Calculated properties

| formula | space group | theory | remark | result | observed |
|---|---|---|---|---|---|
| monoclinic CeNaP₂Se₆ | P2₁/c, no. 14 | BLYP | - | cell parameter a 13.042 Å; b lattice parameter 7.977 Å; c 12.163 Å; unit cell parameter beta 113.42 ° | - |
| cubic FeCo₂Si | Fm-3m, no. 225 | r2SCAN | - | atomization energy per atom 5.11 eV atom⁻¹ | - |
| rhombohedral Bi₂MnTe₄ (manganese bismuth telluride) | R-3m, no. 166 | r2SCAN, Reuss's bound, as under hydrostatic pressure | - | K_0 19 GPa | - |
| hedenbergite (FeCaSi₂O₆) | - | r2SCAN+D3 | - | E_f -2.84 eV atom⁻¹ | formation enthalpy = -2839 kJ/mol (clinohedenbergite, 298 K, assessed, adjusted to phase-equilibrium data) |
| rock-salt AgCl | Fm-3m | SCAN | - | G_iso 8.58 GPa; Young's modulus (isotropic average) 24.4 GPa; ν_iso 0.424; elastic stiffness c11 74.1 GPa; elastic stiffness c12 42.8 GPa; elastic stiffness c13 42.8 GPa | shear modulus = 8.03 GPa (isotropic average of measured elastic constants), Young's modulus = 20 GPa, Poisson's ratio = 0.414 (isotropic average of measured elastic constants), C11 = 60.1 GPa (NaCl type, single crystal, 298 K), C12 = 36.2 GPa (single crystal, 293 K, ultrasonic) |
| monoclinic In₃AgK₂Se₆ | C2/c, no. 15 | rVV10 | - | average volume per atom 31.2 Å³/atom | volume = 29.69 Å³/atom (293 K, diffraction) |
| Ti2GaN | P63/mmc | HSE06 | - | cell parameter a 2.979 Å; c 13.284 Å | a = 3 Å |
| stephanite (Ag₅SbS₄) | - | MS2 | it relaxed far from the starting structure | average volume per atom 20.3 Å³/atom | volume = 20.87 Å³/atom (diffraction) |
| orthorhombic CrCl₂ (chromium dichloride) | Pnnm, no. 58 | optB86b-vdW | - | E_f -1.11 eV atom⁻¹ | formation enthalpy = -411 kJ/mol, or -1.42 eV/atom (298 K) |
| monoclinic Mo₄Y₂O₁₅ | P2₁/c, no. 14 | r2SCAN | - | E_f -2.62 eV atom⁻¹ | - |
| monoclinic bismuth manganese trioxide | C2/c, no. 15 | r2SCAN, corrected for spin-orbit coupling | - | E_f -1.58 eV atom⁻¹ | - |
| CdIn2S4 | Fd-3m | PBEsol | - | cell parameter a 10.850 Å | a = 10.797 Å (spinel) |
| D03 Fe3Ga | Fm-3m | r2SCAN+D4 | - | magnetic moment per atom 1.90 Bohr magnetons per atom | - |
| rhombohedral bismuth iron oxide | R3c, no. 161 | rev-vdW-DF2 | - | G_iso 37.5 GPa; Young's modulus (isotropic average) 101 GPa; ν_iso 0.349; elastic stiffness c11 217 GPa; elastic stiffness c12 128 GPa; elastic stiffness c13 56.5 GPa | C11 = 215 GPa (by acoustic pump-probe spectroscopy, on a single crystal) |
| rutile magnesium difluoride | P4₂/mnm, no. 136 | HSE06 | - | average volume per atom 11.0 Å³/atom | volume = 10.87 Å³/atom (diffraction) |
| cubic UN (uranium(III) nitride) | Fm-3m, no. 225 | r2SCAN | - | spin moment at the U site 1.53 Bohr magnetons | ordered moment = 0.75 μB (for U) |